Computed values

At the HISS level, Al2ZnCr (No. 119) shows a theoretical electronic band gap of 0.00 eV.

At the hybrid DFT (HSE06) level, zinc orthosilicate-III (No. 62) shows a distance from O to its farthest first-shell neighbor of 1.632 angstrom.

At the MACE-MPA-0 (machine-learned potential) level, Ir2AsPO8 (Imm2) shows an E_f of -1.15 eV per atom.

At the hybrid DFT (HSE06) level, BaMgOPo (P63mc) (+1% biaxial strain in the (0001) plane) (remark: without LO-TO splitting) shows a top zone-centre optical mode of 635 cm^-1.

At the hybrid DFT (HSE06) level, V3Al (P4/mmm) shows a near-Fermi-level density of states (DOS, window half-width ≈ 0.2 eV) of 0.541 states/eV per atom and an average Fermi velocity of 3.141 10⁵ m/s.

At the DFT-PBEsol level, Cu2CaSiS4 (No. 121) (remark: without LO-TO splitting) shows a top zone-centre optical mode of 511 cm^-1.

According to r2SCAN+D3(BJ), 3R-molybdenum(IV) sulfide (at a pressure of 2 GPa) (remark: without LO-TO splitting) has a top zone-centre optical mode of 475 cm^-1. In experiments on MoS2 (P63/mmc) at ambient pressure, the highest zone-centre phonon is 470 cm⁻¹ (300 K, infrared reflectivity).

At the hybrid DFT (HSE06) level, scandium orthotantalate (No. 119) shows a theoretical direct band gap of 3.970 eV.

At the DFT-PBEsol level, hafnium zirconate (No. 11) (cell parameters taken from HfTiO4) shows a theoretical electronic band gap of 4.82 eV.

According to DFT (LDA), Heusler SnRu2Mn (remark: not the ground state) has an E_f of 0.01 eV per atom.

According to DFT-PBEsol, MgPt2Ga (I4/mmm) has a bulk elastic modulus of 172 GPa.

At the DD-RSH-CAM level, WSnBaO6 (No. 149) shows a theoretical direct band gap of 5.507 eV.

According to MS-B86bl, SnIn3 (No. 221) (remark: doubtful) has a near-Fermi-level density of states (DOS, window half-width ≈ 0.2 eV) of 0.418 states/eV per atom and an average Fermi velocity of 11.43 10⁵ m/s.

According to DFT-PBEsol, Ge3C (No. 164) has an E_f of 0.57 eV per atom.

At the DFT (r2SCAN) level, RhMn2B2 (No. 65) (+1.5% shear, axes [010] and [001]) shows a net magnetization of 1.33 μB/atom.

At the DFT (r2SCAN) level, KBaBi (F-43m) (remark: doubtful) shows a direction-averaged hole mass m_h (harmonic mean) of 1.118 m₀.